r2SCAN meta-GGA predicts that monoclinic IrSr₃O₆ (space group #14) has an energy of formation of -2.29 eV/atom.
r2SCAN meta-GGA gives orthorhombic LaB₂C (space group #51) a shear modulus of 103 GPa and a Young's modulus of 248 GPa.
r2SCAN meta-GGA predicts that tetragonal Bi₂Pb₂Ni (space group #100) has a bulk modulus of 48 GPa.
r2SCAN meta-GGA gives the orthorhombic Co₂MnSi₃(111) surface (space group #65) a surface energy of 1.60 J/m2.
r2SCAN meta-GGA gives hexagonal NiWP₂ (space group #194) a density of 9.42 g/cm³, an energy above competing phases of -46 meV/atom, a cohesive energy of 5.36 eV/atom and a states at Fermi level of 0.24 per eV per atom.
r2SCAN meta-GGA predicts that cubic AlAuHf (space group #216) has a shear modulus of 66 GPa and a Young's modulus of 171 GPa.
DFT (PBEsol) predicts that rhombohedral YBaS₂ (space group #166) has a shear modulus of 42 GPa and a Young's modulus of 106 GPa.
r2SCAN meta-GGA predicts that orthorhombic Ba₃H₅I (space group #63) has a bulk modulus of 29 GPa.
r2SCAN meta-GGA gives trigonal Al₃Ir₃Os₃ZrHf₂ (space group #156) a bulk modulus of 240 GPa.
r2SCAN+U predicts that the monoclinic WScO₅(110) surface (space group #15) (on: anion) has an adsorption energy of H on an anion of -3.03 eV.
r2SCAN meta-GGA predicts that monoclinic Ta₂SiO₇ (space group #15) has a density of 6.89 g/cm³, an energy above competing phases of 36 meV/atom and a cohesive energy of 7.08 eV/atom.
r2SCAN+rVV10 gives the (010) surface of Ba2Sn2Bi (space group Cmmm) a surface energy of 0.39 J/m2.
r2SCAN meta-GGA gives Li21Pd16H21 (space group I4/mmm) a volume of 9.9 Å³/atom.
r2SCAN meta-GGA predicts that cubic AlOs (space group #221) has a shear modulus of 134 GPa and a Young's modulus of 343 GPa.
G0W0 with spin-orbit coupling gives tetragonal ZnCdMgAs₂ (space group #137) a computed band gap of 0.69 eV.
r2SCANh gives monoclinic Ti₁₂Zr₄PdPb₁₅O₄₈ (space group #8) a net moment of 0.00 μB/atom.
r2SCAN+rVV10 predicts that TaSbO4F2 (space group Pnma) has a computed least direct gap of 4.32 eV.
r2SCAN meta-GGA predicts that rhombohedral AlNi₁₅W₂Sb₂ (space group #166) has a computed band gap of 0.00 eV.
HSE06 hybrid DFT predicts that monoclinic SnHgAg₂Se₂S₂ (space group #5) has a computed least direct gap of 0.75 eV and a computed band gap with spin-orbit coupling of 0.71 eV.
r2SCAN meta-GGA predicts that orthorhombic NbSrO₃F (space group #33) has an energy of formation of -3.30 eV/atom.
r2SCAN meta-GGA predicts that Mo3(OH)I5 (space group C2/c) has a shear modulus of 6 GPa and a Young's modulus of 15 GPa.
the study of doping limits (r2SCAN, against HSE06's band edges) predicts that 4H-SiC (space group #186) has a p-type doping limit above the valence-band top of -0.67 eV, a n-type doping limit below the conduction-band bottom of -1.26 eV and a higher doping limit of -0.67 eV.
r2SCAN meta-GGA gives an interstitial helium atom (Heᵢ) in monoclinic Al₄CO₄ (space group #4) a binding energy of one added He atom of -0.45 eV, a volume that one added He atom takes up of 3.0 Å³ and a change of the cell's net moment with one He atom added of 0.00 μB.
r2SCAN+rVV10 predicts that CsMgP (space group P4/nmm) has an energy of formation of -0.81 eV/atom.
r2SCAN with independent particles and HSE06's gap, at 589 nm predicts that monoclinic MoTaKO₆ (space group #9) (gap: HSE06, wavelength: 589, thickness: 500) has a refractive index at 589 nm, if that lies below the direct gap of 2.05 and a birefringence at 589 nm, if that lies below the direct gap of 0.048.
HSEsol gives Cs2NaRhCl4 (space group P4/mmm) a computed band gap of 1.98 eV.
r2SCAN meta-GGA predicts that trigonal V₅K₃O₁₄ (space group #157) has an energy of formation of -2.54 eV/atom.
r2SCAN meta-GGA predicts that the hexagonal SnPt₃(101̄1) surface (space group #187) has a surface energy of 1.37 J/m2.
HSE06 hybrid DFT predicts that SrCaGaPN4 (space group I-4) has a computed band gap of 4.85 eV.
r2SCAN meta-GGA predicts that monoclinic CdAg₁₆Ca₇Te₁₆ (space group #10) has an electron mass in the lightest direction of 0.29 mₑ, an electron mass in the heaviest direction of 3.61 mₑ, an electrons' distance to the next band at their edge of 1.56 eV, an electrons' least distance to the next band, among the states near their edge of 1.44 eV, a distance from the electrons' edge to the other spin's of 0.00 eV and a hole mass in the lightest direction of 0.57 mₑ.
HSE06 hybrid DFT gives cubic double perovskite WZnBa₂O₆ a volume of 13.4 Å³/atom. When it is measured, the volume is 13.37 Å³/atom (diffraction).
the study of adsorption in HSE06 (starting from r2SCAN's structures) gives the triclinic ReBi₄AgO₁₀(1̄11) surface (space group #2) (slab: large) an adsorption energy of CO by HSE06 of -0.43 eV.